Simulation summary

GaNaTe2 [P-4m2], (001) biaxial strain, ε = +1% by HSE06 → computed min. direct gap 1.171 eV, median optical excitation energy 5.310 eV, E_strain 0.955 meV atom⁻¹, average in-plane stress (σxx + σyy)/2 (tensile > 0) 0.506 GPa
In3AlY4O12 [P-1] by GW (G₀W₀@r2SCAN) → computed energy gap 5.0 eV
CdGaAlSe3Te [P1] by HSE06 → ρ_calc 4.886 g/cm³, mean nearest-neighbour distance 2.474 Å, lattice constant a 5.882 Å, b lattice parameter 5.976 Å, c 6.843 Å, average Cd-site bond length (4 nearest neighbors) 2.706 Å
CuZn7 [Fmmm] by optB88-vdW → computed energy gap 0.0 eV
Ag3RhLa4 [Pmm2], (100) in-plane biaxial strain of -2.25%, no out-of-plane cell relaxation by HSE06 → mean density of states in a window of roughly ±0.2 eV centred on EF 0.635 states/eV per atom, E_strain 11.34 meV atom⁻¹, average in-plane stress (σxx + σyy)/2 (tensile > 0) -3.069 GPa
ordered Si0.375Ge0.625O2 [P1], P = 6 GPa by rigid-ion Morse (force field) → volume per atom 12 Å³ per atom
MoKRbCl4Br2 [C2], uniaxial strain ∥ [001]: +1.2% by r2SCAN → lattice constant a 10.02 Å, b lattice parameter 9.920 Å, c 7.301 Å, ρ_calc 3.246 g/cm³, mean nearest-neighbour distance 2.671 Å, shortest Rb–X distance (X in the first shell) 3.509 Å
dolomite MgCaC2O6 [R-3], uniaxial strain ∥ [11-20]: +0.8% by r2SCAN → E_strain 0.316 meV atom⁻¹, uniaxial stress σ (positive in tension) 1.178 GPa
SnB2VO6 [R-3] by r2SCAN → heat of formation -2.3 eV per atom
VFe [P4/mmm] by LDA → total magnetic moment per atom 0.7 Bohr magnetons per atom [measured: VFe (Pm-3m): saturation moment per atom 0.41 μB (saturation magnetisation)]
Mg3ZnGa2P2N8 [P1] by PBEsol → volume per atom 11 Å³ per atom
C6H4ClNO2 [P-1], P = 3 GPa by HISS → computed min. direct gap 4.817 eV, hole effective mass (harmonic mean over directions) 5.056 m0
CoPtPdSi3 [P4mm], at 5 GPa by PET-OMat-S (machine-learned potential) → volume per atom 13 Å³ per atom
Zn2Rh3Ba [P6/mmm], (0001) biaxial strain, ε = -1.2% by r2SCAN → lattice constant a 5.556 Å, c 3.993 Å, ρ_calc 8.970 g/cm³, mean nearest-neighbour distance 2.669 Å, shortest Ba–X distance (X in the first shell) 3.208 Å, longest Ba–neighbour distance in the first coordination sphere 3.421 Å
IrGeTe4 [P2/m], on the lattice of IrSnTe4 by r2SCAN+rVV10 → mean density of states in a window of roughly ±0.2 eV centred on EF 0.396 states/eV per atom, Voigt–Reuss–Hill shear modulus 24.26 GPa, Hill-averaged Young's modulus 60.12 GPa, Voigt-Reuss-Hill Poisson ratio ν_VRH 0.239
Cr7Nb6 [R-3m] by r2SCAN → mean density of states in a window of roughly ±0.4 eV centred on EF 0.935 states/eV per atom
Al2GaIn3As6 [C222] by evGW@r2SCAN → computed min. direct gap 1.298 eV
BiTiPb2Se6 [R-3], (0001) biaxial strain, ε = -2% by SevenNet-l3i5 (machine-learned potential) → volume per atom 28 Å³ per atom
ZnH12TeO9 [R3], P = 3 GPa by PET-OMat-S (machine-learned potential) → volume per atom 9 Å³ per atom
PtCo4Mn3 [P-4m2], +4.5% shear deformation between [100] and [001] by PBEsol (remark: doubtful) → computed energy gap 0.0 eV
Nb3W5 [Im-3m] by HSE06 → bulk modulus B0 273 GPa
ordered Sr0.5Ba0.5O2 [C2/m] by PBEsol → heat of formation -2.0 eV per atom
Sr2SiCN4 [C2/m], (001) in-plane biaxial strain of -2.4%, no out-of-plane cell relaxation by MACE-MPA-0 (machine-learned potential) → E_strain 9.534 meV atom⁻¹, average in-plane stress (σxx + σyy)/2 (tensile > 0) -3.531 GPa
Sb3Se4 [P63/m] by optB88-vdW (remark: doubtful: it includes the strain energy of another functional's geometry) → heat of formation -0.1 eV per atom